Crystal & Symmetry & System & Method & Remark & Cell volume per atom [Å³/atom] & experiment \\
\hline
NiCu & Pmma & - & EAM (force field) & - & 11.5 & - \\
monoclinic ScBiSb$_2$Se$_2$Te$_4$ & No. 6 & - & rVV10 & - & 31.9 & - \\
Te4AsP3Cl4 & P3m1 & - & PBEsol+D3 & doubtful: it relaxed to a cell whose proportions differ from the given one's by over 8% & 24.5 & - \\
cubic sodium palladium hydride Na$_2$PdH$_6$ & No. 225 & - & r²SCAN & - & 10.7 & - \\
MoGeSi & I4mm & - & PBEsol & - & 14.1 & - \\
mohite (Cu$_2$SnS$_3$) & - & uniaxial strain ε = +1% along [001] & MACE-MPA-0+D3(BJ) (machine-learned potential) & - & 19.5 & unstrained Cu2SnS3 (Cc): volume = 20.06 Å³/atom (293 K, diffraction) \\
hexagonal lanthanum cobalt boride LaCo$_3$B$_2$ & No. 191 & - & PBEsol & - & 11.1 & - \\
AcLaLi4Cs2As4 & C2/m & - & r²SCAN & - & 28.2 & - \\
monoclinic Au$_2$N$_2$C$_2$SO & No. 6 & - & rVV10 & - & 18.1 & - \\
TaB2 & P63/mmc & - & r²SCAN & - & 9.7 & TaB2 (P6/mmm): volume = 8.98 Å³/atom (diffraction) \\
trigonal indium aluminum phosphide InAlP$_2$ & No. 156 & uniaxial strain ε = -2.25% along [0001] & PET-OMat-S+D3(BJ) (machine-learned potential) & - & 22.5 & - \\
hexagonal intermetallic TiNbAl & No. 194 & - & OFR2 & - & 16.4 & - \\
monoclinic InAl$_3$N$_3$P & No. 6 & - & rMS-RPBEl & - & 13.9 & - \\
orthorhombic Ca$_3$SeTe$_2$ & No. 71 & - & PET-MAD-S 1.6 (machine-learned potential) & - & 30.4 & - \\
YSe2 & C2/m & - & HSE06 & - & 26.5 & - \\
CaCu2SiTe4 & I-42m & - & HSE06 & - & 29.8 & - \\
HfZr3CN3 & Pm-3m & - & LDA & - & 11.7 & - \\
M-type LuTaO$_4$ & No. 15 & - & r²SCAN & - & 11.8 & LuTaO4 (P2/c): volume = 11.92 Å³/atom (diffraction) \\
orthorhombic PF$_3$ & No. 40 & at a pressure of 1.5 GPa & r2SCAN+D3(BJ) & doubtful & 15.0 & - \\
stannite Cu2CdSiTe4 & I-42m & -2% uniaxial strain along [100] & PBEsol & - & 27.1 & - \\
cubic lithium cadmium iridium hydride LiCdIrH$_6$ & No. 216 & - & PBEsol & - & 8.5 & - \\
cubic inverse perovskite Ca$_3$GeO & - & - & r²SCAN & - & 20.8 & volume = 21.14 Å³/atom (diffraction) \\
KLi2BiS4 & I-42m & - & r²SCAN & - & 24.8 & - \\
trigonal hafnium zirconium molybdenum telluride HfZrMoTe$_6$ & No. 156 & - & optPBE-vdW & - & 29.8 & - \\